Simulation summary

Sc2InAlN4 in C2/m was studied in LDA, where its calculated direct gap Eg,dir equals 1.712 eV.
Rb2LiIrBr6 in P-3m1 (+1.2% biaxial strain in the (11-20) plane) was studied in rev-vdW-DF2, where its calculated direct gap Eg,dir equals 1.516 eV.
BaCl4 in P-1 was studied in DD-PBE0, where its calculated direct gap Eg,dir equals 5.165 eV.
Within PBEsol, CdZn4S3Se2 in R3m is found to have a calculated direct gap Eg,dir of 0.748 eV.
Within HSE12, YGa3N4 in I-42m (on the lattice of InGa3N4) is found to have a calculated direct gap Eg,dir of 3.909 eV.
Within rev-vdW-DF2, CdZn3SeTe3 in Amm2 is found to have a calculated direct gap Eg,dir of 0.169 eV.
Within RS-DDH, Rb2TiCl6 (rubidium hexachlorotitanate) in P-3m1 is found to have a calculated direct gap Eg,dir of 4.682 eV.
WSSe in R3m was studied in HSE06+D3(BJ), where its calculated direct gap Eg,dir equals 2.413 eV. Measurements on WSSe (alloy, P63/mmc) find an optical gap of 1.77 eV (1 layer, micro-photoluminescence peak).